Simulation summary

Q: What does DFT-PBEsol give for ordered Sn0.75Si0.75Ge0.5C in No. 8 (under biaxial strain of -0.8% in the (001) plane)?
A: The mean atomic volume is 16 Å^3/atom.

Q: What does PBEsol+D3(BJ) give for Hg2Sn2AsSb3 in Fmm2?
A: The density of states within about 0.4 eV of the Fermi energy is 0.198 states/eV per atom.

Q: What does DFT-HSE06 give for In4NP2Sb in No. 156 (P3m1 configuration, 10% heteroatomic pairs)?
A: The density of states within about 0.4 eV of the Fermi energy is 0.071 states/eV per atom.

Task: estimate the DFT-PBEsol result for Mn2AlAu in P4/mmm.
Answer: D_calc 9.980 g/cm3, avg. NN distance r_NN 2.675 angstrom, lattice parameter a 3.782 angstrom, unit-cell edge length c 3.883 angstrom and mean distance between the gold site and the 8 closest atoms 2.692 angstrom

Task: estimate the TM result for Mg5RhAg intermetallic in No. 123.
Answer: mean atomic volume 19 Å^3/atom

Q: What does DFT-r2SCAN give for Ti4Al2CN in No. 162 (at p = 20 GPa)?
A: The lattice parameter a is 5.061 angstrom, the unit-cell edge length c is 13.14 angstrom, the D_calc is 4.639 g/cm3, the avg. NN distance r_NN is 2.205 angstrom, the shortest Al–neighbor distance in the first coordination shell is 2.709 angstrom and the distance from aluminum to the furthest atom in its first coordination sphere is 2.923 angstrom.
Measurements on Ti2AlC0.5N0.5 (alloy, 211 MAX phase, P63/mmc) at ambient pressure find a density of 4.2 g/cm³.

Q: What does DFT-r2SCAN give for SrPt2Zn3 intermetallic in No. 63?
A: The theoretical bandgap energy is 0.0 eV.

Task: estimate the DFT-r2SCAN result for ZrCuAl intermetallic in No. 74.
Answer: D_calc 6.193 g/cm3, avg. NN distance r_NN 2.714 angstrom, lattice parameter a 5.161 angstrom, b-axis length 5.244 angstrom, unit-cell edge length c 7.203 angstrom and mean distance between the zirconium site and the 16 closest atoms 3.063 angstrom

Task: estimate the HISS result for Hf3V4N7 in C2/m.
Answer: theoretical bandgap energy 0.0 eV

Q: What does DFT (LDA) give for RbSrRhF6 in F-43m?
A: The mean atomic volume is 13 Å^3/atom.

Task: estimate the PET-OMat-S (machine-learned potential) result for ordered Pt2Si0.5Ge0.5 in No. 31.
Answer: formation energy per atom -0.5 eV per atom

Task: estimate the N12 result for ordered Zr0.5Ti0.5NiSi in No. 115 (in the unit cell of ZrTiPt2Si2).
Answer: Debye characteristic temperature from elastic data 443.1 K

Q: What does DFT-PBEsol give for manganese carbide (Mn5C3) in No. 140?
A: The mean atomic volume is 8 Å^3/atom.

Task: estimate the EAM (force field) result for Co3PdNi4 intermetallic in No. 12 (under biaxial strain of +2% in the (100) plane).
Answer: E_strain 4.256 meV/atom and average in-plane stress (tensile positive) 2.752 GPa

Task: estimate the DFT (LDA) result for PtTa2S4Se2 in No. 12 (at p = 6 GPa).
Answer: density of states within about 0.2 eV of the Fermi energy 0.158 states/eV per atom

Task: estimate the DFT-PBEsol result for calcium iron oxide (Ca3Fe2O6) in No. 167.
Answer: formation energy per atom -2.3 eV per atom

Q: What does SevenNet-l3i5 (machine-learned potential) give for Nb12O29 in C2/m (-0.8% biaxial strain in the (100) plane)?
A: The E_strain is 1.370 meV/atom and the average in-plane stress (tensile positive) is -1.872 GPa.

Task: estimate the r2SCAN+D3(BJ) result for ordered Hf0.8Zr0.2S1.8Te0.2 in No. 156 (under biaxial strain of -0.5% in the (0001) plane).
Answer: out-of-plane strain ε_⊥ for the (0001) orientation 0.216 %

Task: estimate the r2SCAN+rVV10 result for palladium lead bromide (PdPbBr6) in No. 166.
Answer: D_calc 5.165 g/cm3, avg. NN distance r_NN 2.562 angstrom, lattice parameter a 10.87 angstrom, unit-cell edge length c 7.474 angstrom and Br-site bond distance averaged over the first neighbor shell 2.489 angstrom

Q: What does DFT-PBEsol give for SrHfN2O8 in No. 147?
A: The mean atomic volume is 11 Å^3/atom.

Task: estimate the DFT-PBEsol result for rhombohedral LaGaO3 ([0001]–[1-100] shear strain: +1.8%).
Answer: theoretical bandgap energy 3.6 eV
Experiment gives unstrained LaGaO3 (Pnma) a band gap of 4.4 eV.

Task: estimate the DFT (LDA) result for YGa3 intermetallic in No. 221 (under biaxial strain of -2% in the (001) plane).
Answer: mean atomic volume 17 Å^3/atom

Q: What does SCAN give for Bi in Im-3m?
A: The density of states within about 0.2 eV of the Fermi energy is 0.623 states/eV per atom and the mean magnitude of the group velocity on the Fermi surface is 14.08 10⁵ m/s.

Q: What does DFT-PBEsol give for U2Ni3Al intermetallic in No. 194 (uniaxial strain ε = +1.6% along [11-20])?
A: The magnetic moment is 0.4 Bohr magnetons per atom.

Task: estimate the DFT-PBEsol result for magnesium titanium fluoride (MgTiF6) in No. 163 (uniaxial strain ε = -3% along [0001]).
Answer: mean atomic volume 12 Å^3/atom

Task: estimate the DFT-r2SCAN result for In2AgAu3Sn3 intermetallic in No. 156 (in the unit cell of In2CuAu3Sn3) (remark: doubtful).
Answer: density of states within about 0.2 eV of the Fermi energy 0.276 states/eV per atom

Q: What does DFT-r2SCAN give for InGa2B2Bi5 in No. 160 (under biaxial strain of +3.6% in the (0001) plane)?
A: The density of states within about 0.2 eV of the Fermi energy is 0.175 states/eV per atom and the average in-plane stress (tensile positive) is 2.891 GPa.

Q: What does B3LYP give for Be3Hg5S7Se in No. 156?
A: The theoretical minimum vertical band gap is 0.537 eV.

Task: estimate the DFT-PBEsol result for ZrTiV3Fe intermetallic in No. 160.
Answer: theoretical bandgap energy 0.0 eV

Q: What does DFT-PBEsol give for KTlCdSnSe4 in No. 23 (remark: doubtful)?
A: The hole eff. mass (directional harmonic avg.) is 1.100 m₀.

Task: estimate the HSE06+D3 result for GeH3Cl in No. 36 (at p = 3 GPa).
Answer: electron effective mass 0.49 m₀

Q: What does DFT-HSE06 give for tetragonal CaTiO3 (uniaxial strain ε = +0.75% along [110])?
A: The lowest q = 0 optical phonon frequency ν_opt (minus sign if imaginary) is -111.6 cm-1.